As measured, Cu2GeSe3 (Cc) has a band gap of 0.81 eV (300 K, optical absorption edge).
Task: estimate the HSE result for Cu2GeSe3 [Cc].
Answer: calculated minimum direct band gap 0.46 eV

Q: What does r2SCAN+U give for La6Co5TeO18 [P21/c]?
A: The theoretical density is 7.00 g/cc and the signed distance to the hull of all other phases (positive above) is 2 meV atom⁻¹.

Q: What does r²SCAN give for KFeNiAs2 [I-4m2]?
A: The theoretical density is 4.86 g/cc, the cohesive energy E_c is 3.60 eV per atom and the D(E_F) is 0.47 per eV per atom.

Task: estimate the GGA-PBE result for L10 PtZn [P4/mmm].
Answer: shear modulus G 64 GPa and modulus of elasticity in tension 172 GPa

Q: What does r2SCAN+U give for Ag1 F6 U1 [#148]?
A: The calculated minimum direct band gap is 2.41 eV.

Q: What does r2SCAN+rVV10 give for Pm2S [P-3m1]?
A: The atomic volume is 28.4 Å³/atom.

Task: estimate the r²SCAN result for Mn3 Se4 [#2] (remark: the magnetic order is undecided).
Answer: total magnetic moment per atom 0.00 μ_B/atom

Q: What does r2SCAN+rVV10 give for Co1 Ge1 H2 Th1 [#187]?
A: The atomic volume is 12.7 Å³/atom.

Experimentally, LuNiO3 (P21/c) has a volume of 10.31 Å³/atom (diffraction).
Q: What does GGA-PBE give for LuNiO3 [Pnma]?
A: The atomic volume is 10.5 Å³/atom.

Q: What does r2SCAN+rVV10 give for F2 Ge1 [#19]?
A: The incompressibility is 19 GPa.

Task: estimate the r²SCAN result for F5 Fr2 Hg1 Rb1 [#26].
Answer: total magnetic moment per atom 0.00 μ_B/atom

Q: What does r²SCAN give for F3 Li1 Mg1 [#44]?
A: The heat of formation is -3.51 eV per atom.

Task: estimate the r2SCAN+U result for Co1 Ni1 O4 [#10].
Answer: atomic volume 10.3 Å³/atom

Task: estimate the r²SCAN result for Mg4Zr5Ni6 [Amm2].
Answer: atomic volume 17.0 Å³/atom

Q: What does r²SCAN give for Ga9 Np3 Pt2 [#71]?
A: The site magnetic moment (max.) is 3.86 Bohr magnetons, the μ_0M_s is 0.17 T, the abs(P(E_F)) is 8 % and the E(lowest non-FM order) − E(FM) is -172 meV per magnetic atom.

Task: estimate the r²SCAN result for C2 La1 W2 [#139].
Answer: heat of formation 0.17 eV per atom